Simulation summary

r2SCAN meta-GGA run on Pd3Ni3GeSi5 (No. 99), -2.4% strain applied along the [110] axis finished: cell parameter a = 3.237 Å, cell length c = 14.79 Å, theoretical density = 7.593 g/cc, average distance from each atom to its closest neighbor = 2.361 Å, minimum first-shell coordination distance d_min of Ni = 2.282 Å, longest Ni–X distance (X = first-shell neighbor) = 2.857 Å
HSE06 hybrid DFT run on Ag5Se2Cl (No. 12) finished: cell parameter a = 7.032 Å, cell length b = 7.157 Å, cell length c = 8.033 Å, theoretical density = 6.701 g/cc, average distance from each atom to its closest neighbor = 2.619 Å, angle between the a and c axes of the conventional cell = 116.1 °
r2SCAN meta-GGA run on Hf3Zr3PdSb2 (No. 189) finished: cell parameter a = 7.786 Å, cell length c = 3.686 Å, theoretical density = 9.944 g/cc, average distance from each atom to its closest neighbor = 2.849 Å, minimum first-shell coordination distance d_min of Zr = 2.998 Å, longest Zr–X distance (X = first-shell neighbor) = 3.686 Å
r2SCAN meta-GGA run on TlPbI2Br (No. 47), under an applied pressure of 2 GPa finished: cell parameter a = 4.171 Å, cell length b = 5.619 Å, cell length c = 8.360 Å, theoretical density = 6.316 g/cc, average distance from each atom to its closest neighbor = 3.182 Å, minimum first-shell coordination distance d_min of Br = 2.809 Å
r2SCAN meta-GGA run on Y9Al3SO2 (No. 164) finished: cell parameter a = 6.859 Å, cell length c = 8.403 Å, theoretical density = 4.584 g/cc, average distance from each atom to its closest neighbor = 2.590 Å, minimum first-shell coordination distance d_min of Al = 3.408 Å, longest Al–X distance (X = first-shell neighbor) = 3.456 Å
r2SCAN meta-GGA run on MgPd4Au4 (No. 139) finished: cell parameter a = 8.440 Å, cell length c = 4.082 Å, theoretical density = 14.14 g/cc, average distance from each atom to its closest neighbor = 2.811 Å
DFT (PBEsol) run on MgZnSe2 (No. 122) finished: cell parameter a = 5.806 Å, cell length c = 11.50 Å, theoretical density = 4.242 g/cc, average distance from each atom to its closest neighbor = 2.478 Å
r2SCAN meta-GGA run on KPF6 (R-3) finished: cell parameter a = 7.148 Å, cell length c = 7.026 Å, theoretical density = 2.949 g/cc, average distance from each atom to its closest neighbor = 1.772 Å, minimum first-shell coordination distance d_min of F = 1.618 Å, longest F–X distance (X = first-shell neighbor) = 1.618 Å; vs experiment: KPF6 (phase not stated): density 2.55 g/cm³ (298 K)
r2SCAN meta-GGA run on AgAu3O4 (No. 2), P-1-ordered, unlike-pair fraction 43% finished: cell parameter a = 6.919 Å, cell length b = 6.766 Å, cell length c = 6.660 Å, theoretical density = 10.20 g/cc, average distance from each atom to its closest neighbor = 2.013 Å
r2SCAN meta-GGA run on Nb2Ti3V4 (No. 164), biaxial ε_∥ = +1%, (0001) plane finished: cell parameter a = 4.715 Å, cell length c = 7.356 Å, theoretical density = 6.251 g/cc, average distance from each atom to its closest neighbor = 2.341 Å, minimum first-shell coordination distance d_min of V = 2.130 Å, longest V–X distance (X = first-shell neighbor) = 2.848 Å
r2SCAN+D3(BJ) run on C6H12CuN2O8 (No. 2) finished: cell parameter a = 4.765 Å, cell length b = 6.365 Å, cell length c = 8.700 Å, theoretical density = 1.994 g/cc, average distance from each atom to its closest neighbor = 1.147 Å
r2SCAN meta-GGA run on Pb2CdSSe2 (No. 107), biaxial ε_∥ = -0.8%, (001) plane finished: cell parameter a = 4.213 Å, cell length c = 17.75 Å, theoretical density = 7.556 g/cc, average distance from each atom to its closest neighbor = 2.809 Å, minimum first-shell coordination distance d_min of Pb = 2.895 Å, longest Pb–X distance (X = first-shell neighbor) = 3.266 Å
rev-vdW-DF2 run on Pb3SnS4 (Pmm2), +2.4% uniaxial strain along [010] finished: cell parameter a = 4.285 Å, cell length b = 8.246 Å, cell length c = 5.957 Å, theoretical density = 6.851 g/cc, average distance from each atom to its closest neighbor = 2.883 Å, minimum first-shell coordination distance d_min of Sn = 2.724 Å
r2SCAN+D3(BJ) run on WMoSSe3 (No. 11), under an applied pressure of 1 GPa finished: cell parameter a = 5.640 Å, cell length b = 3.259 Å, cell length c = 12.73 Å, theoretical density = 7.789 g/cc, average distance from each atom to its closest neighbor = 2.459 Å, minimum first-shell coordination distance d_min of Mo = 2.408 Å
r2SCAN meta-GGA run on Ni3In4Sn (No. 99), +1.5% strain applied along the [110] axis finished: cell parameter a = 3.142 Å, cell length c = 14.77 Å, theoretical density = 8.591 g/cc, average distance from each atom to its closest neighbor = 2.754 Å, minimum first-shell coordination distance d_min of Sn = 2.717 Å, longest Sn–X distance (X = first-shell neighbor) = 2.745 Å
r2SCAN meta-GGA run on Pd10CdGaAs2 (No. 47), biaxial ε_∥ = -1%, (100) plane finished: cell parameter a = 4.031 Å, cell length b = 6.915 Å, cell length c = 7.891 Å, theoretical density = 10.54 g/cc, average distance from each atom to its closest neighbor = 2.561 Å, minimum first-shell coordination distance d_min of Cd = 2.819 Å
r2SCAN+D3(BJ) run on Te3Se4 (C2/m), at 4.5 GPa finished: cell parameter a = 12.00 Å, cell length b = 3.837 Å, cell length c = 8.476 Å, theoretical density = 6.310 g/cc, average distance from each atom to its closest neighbor = 2.692 Å, minimum first-shell coordination distance d_min of Se = 2.558 Å
DFT (PBEsol) run on dicesium hexachloroplutonate (No. 164) finished: cell parameter a = 7.370 Å, cell length c = 6.029 Å, theoretical density = 4.230 g/cc, average distance from each atom to its closest neighbor = 2.816 Å; vs experiment: a = 7.44, c = 6.04 Å (J1_13 type)
r2SCAN meta-GGA run on Zn5HgSe3Te3 (P3m1) finished: cell parameter a = 4.217 Å, cell length c = 20.83 Å, theoretical density = 5.938 g/cc, average distance from each atom to its closest neighbor = 2.532 Å, minimum first-shell coordination distance d_min of Hg = 2.658 Å, longest Hg–X distance (X = first-shell neighbor) = 2.797 Å
r2SCAN+D3(BJ) run on 6R-TaSe2 (R3m) finished: cell parameter a = 3.466 Å, cell length c = 37.88 Å, theoretical density = 8.569 g/cc, average distance from each atom to its closest neighbor = 2.590 Å, minimum first-shell coordination distance d_min of Se = 2.586 Å, longest Se–X distance (X = first-shell neighbor) = 2.595 Å; vs experiment: a = 3.46 Å (6R); TaSe2 (α): density 8.6 g/cm³
r2SCAN+D3(BJ) run on C4H6I2N2Zn (No. 63), under an applied pressure of 1 GPa finished: cell parameter a = 8.380 Å, cell length b = 10.71 Å, cell length c = 10.35 Å, theoretical density = 2.870 g/cc, average distance from each atom to its closest neighbor = 1.356 Å, minimum first-shell coordination distance d_min of H = 1.086 Å; vs experiment: C4H6I2N2Zn (Cmcm): a = 8.705, b = 11.391, c = 10.512 Å (220 K, diffraction, on the paper's own axes)
HSE06+D3 run on C12H14N4O2 (No. 14), under an applied pressure of 3 GPa finished: cell parameter a = 7.996 Å, cell length b = 7.938 Å, cell length c = 8.960 Å, theoretical density = 1.665 g/cc, average distance from each atom to its closest neighbor = 1.148 Å, minimum first-shell coordination distance d_min of C = 1.076 Å; vs experiment: C12H14N4O2 (P21/c): a = 8.165, b = 8.7 Å (288 K, X-ray diffraction, on the paper's own axes)
r2SCAN+D3(BJ) run on C8H6S2 (P21/c) finished: cell parameter a = 8.330 Å, cell length b = 5.810 Å, cell length c = 7.975 Å, theoretical density = 1.509 g/cc, average distance from each atom to its closest neighbor = 1.197 Å, angle between the a and c axes of the conventional cell = 108.5 °; vs experiment: a = 7.734, b = 5.729, c = 8.933 Å (single crystal, 133 K, single-crystal X-ray diffraction, on the paper's own axes)
r2SCAN meta-GGA run on Ba3CaCo2O8 (No. 164) (remark: not the ground state) finished: cell parameter a = 5.908 Å, cell length c = 7.524 Å, theoretical density = 5.096 g/cc, average distance from each atom to its closest neighbor = 1.990 Å